Computed values

crystal	space group	case	method	result	measured
Fe5NiPt4	P4/mmm	-	HSE12s	theoretical bandgap energy 0.00 eV	-
hexagonal GeSe	-	-	DFT (LDA)	volume per atom 22.2 A^3/atom	GeSe (Pnma): volume 22.57 Å³/atom (diffraction)
La2O6W	Pmn21	-	DFT-r2SCAN	effective mass of electrons 1.51 m0	-
AgCs3K2Sb2	R-3m	-1.2% isotropic strain within the (10-10) plane	GW (G₀W₀@r2SCAN)	theoretical bandgap energy 2.01 eV	-
Y2Mn3NiSi4	P-4m2	-	DFT-HSE06	electronic density of states near the Fermi level (within about 0.2 eV) 0.277 states/eV per atom; maximum local spin moment 4.054 Bohr magnetons	-
C6H11NSe5	P1	at 2 GPa	r2SCAN+D3(BJ)	theoretical E_g (direct) 1.542 eV	-
Co2Pt5Ru3Si5	R3m	-	DFT-r2SCAN	enthalpy of formation 0.01 eV/atom	-
Cl2PtS	P-1	+2.4% isotropic strain within the (100) plane	r2SCAN+rVV10	lattice parameter a 3.929 angstrom; lattice parameter b 6.666 angstrom; c-axis lattice parameter 7.670 angstrom; mass density 5.348 g/cm3; average nearest-neighbor distance ⟨d_NN⟩ 2.198 angstrom; minimum first-shell distance around Cl 2.080 angstrom	-
HfNbSe3Te	Pm	-	r2SCAN+rVV10	theoretical bandgap energy 0.00 eV	-
Zn7Al	Fm-3m	-	DFT-r2SCAN	volume per atom 14.6 A^3/atom	-
F6InVZn	P312	AFM, alternating (10-11) planes	DFT-PBEsol	electronic density of states near the Fermi level (within about 0.4 eV) 0.459 states/eV per atom; maximum local spin moment 1.511 Bohr magnetons; ΔE with respect to the FM-initialized state 11.17 meV per V atom	-
In2MgSrZn2	P-3m1	-	r2SCAN+SOC	enthalpy of formation -0.30 eV/atom	-
TiNb3Pd12	P-3m1	-	SevenNet-0 (machine-learned potential)	bulk elastic modulus 190 GPa	-
AuK5P2	R-3m	-	DFT-r2SCAN	second-order elastic constant C33 59.33 GPa; second-order elastic constant C44 4.78 GPa; VRH Poisson's ratio 0.319; polycrystalline longitudinal elastic wave velocity v_l 3.366 km/s; aggregate shear-wave velocity V_S 1.737 km/s; Debye characteristic temperature from elastic data 186.3 K	-
KPZn	P-6m2	-	AFQMC	atomisation energy per atom 2.455 eV/atom	-
HfIr2Sc	P42/mmc	-	DFT-r2SCAN	volume per atom 17.1 A^3/atom	-